Within PET-OMAD-S (machine-learned potential), Ba2PtCuSb2 in P-6m2 is found to have a ΔHf of -0.8 eV per atom.

ordered Zn0.5Mg0.5S in P4/mmm was studied in r2SCAN meta-GGA, where its ΔHf equals -1.2 eV per atom.

Sc2RuAgC in P4/mmm was studied in PBEsol+SOC (remark: doubtful: it includes the strain energy of another functional's geometry), where its ΔHf equals -0.4 eV per atom.

Ba2TlTaO6 in Fm-3m was studied in HSE06 hybrid DFT, where its ΔHf equals -2.5 eV per atom.

HfZrRu2Bi2 in P-4m2 was studied in r2SCAN meta-GGA, where its ΔHf equals -0.3 eV per atom.

Within N12, ordered Hf1.25Zr0.75O in Cm is found to have a ΔHf of -1.8 eV per atom.

CeSH in P6_3/mmc was studied in HSE06 hybrid DFT, where its ΔHf equals -2.0 eV per atom.

Tl2SBr3Cl3 in Fmm2 was studied in HSE06 hybrid DFT, where its ΔHf equals -0.5 eV per atom.

ZrTiMo2N2 in Pm was studied in DFT (PBEsol), where its ΔHf equals -1.0 eV per atom.

ZrAuAl in P-6m2 was studied in MACE-MPA-0 (machine-learned potential), where its ΔHf equals -0.6 eV per atom.

Within r²SCAN+rVV10, Cu2ZnSiSe4 in I-42m (remark: doubtful: it includes the strain energy of another functional's geometry) is found to have a ΔHf of -0.5 eV per atom.

BaAuSi in Pmma was studied in HSE06 hybrid DFT (remark: doubtful: it includes the strain energy of another functional's geometry), where its ΔHf equals -0.6 eV per atom.

SrBaNI in P63mc was studied in PET-OMAD-S (machine-learned potential), where its ΔHf equals -1.2 eV per atom.

Within HSE06+D3(BJ), ordered Sn2Se1.5S1.5 in P2/m is found to have a ΔHf of -0.5 eV per atom.

Within MACE-MPA-0 (machine-learned potential), Gd3ZrO in P-4m2 is found to have a ΔHf of -1.1 eV per atom.

HfZr3Au2 in P4mm was studied in BEEF-vdW, where its ΔHf equals -0.4 eV per atom.

GeSi4C4Sn in I-4 was studied in DFT (PBEsol), where its ΔHf equals 0.2 eV per atom.

Within r²SCAN+D3(BJ)-ATM, Al3GaN3P in Cm is found to have a ΔHf of -0.9 eV per atom.

RbBrCl2 in R-3m was studied in r2SCAN meta-GGA, where its ΔHf equals -1.3 eV per atom. When RbBrCl2 (phase not stated) is measured, the formation enthalpy is -116.2 kcal/mol (298 K).

SbOCl2Br in C2/m was studied in HSE06+D3(BJ), where its ΔHf equals -0.8 eV per atom.

Within r2SCAN meta-GGA, Pt2Si3 in P6_3/mmc is found to have a ΔHf of -0.5 eV per atom.

Ba2Mg3Al in R-3m was studied in AM05, where its ΔHf equals -0.1 eV per atom.

Within HSE06 hybrid DFT, CaTi2O5 in C2 is found to have a ΔHf of -3.2 eV per atom.

Within DFT (PBEsol), SrCaRuH6 in F-43m is found to have a ΔHf of -0.6 eV per atom.

CaNi3In2 in P6/mmm was studied in revTPSS (remark: doubtful: it includes the strain energy of another functional's geometry), where its ΔHf equals -0.1 eV per atom.

ZnZr3 in Pmmn was studied in DFT-LDA (remark: doubtful: it includes the strain energy of another functional's geometry), where its ΔHf equals -0.1 eV per atom.

Within r2SCAN meta-GGA, Ga3AlSeS5 in Cm is found to have a ΔHf of -0.9 eV per atom.

Within HSE06 hybrid DFT, Zr2NbAuN in P4/mmm (remark: doubtful: it includes the strain energy of another functional's geometry) is found to have a ΔHf of -0.9 eV per atom.

Sc3Tl2InSe6 in C2/m was studied in r²SCAN+rVV10, where its ΔHf equals -1.4 eV per atom.

Cu3SbS4 in P-43m was studied in revTPSS, where its ΔHf equals -0.1 eV per atom. In the lab, Cu3SbS4 (I-42m) shows a formation enthalpy of -248 kJ/mol (powder, 298 K, EMF).

Within WC, Pb2SeTe in Pmmn (remark: doubtful: it includes the strain energy of another functional's geometry) is found to have a ΔHf of -0.4 eV per atom.

GeSi3C3Sn in Amm2 was studied in vdW-DF-cx (remark: doubtful: it includes the strain energy of another functional's geometry), where its ΔHf equals 0.3 eV per atom.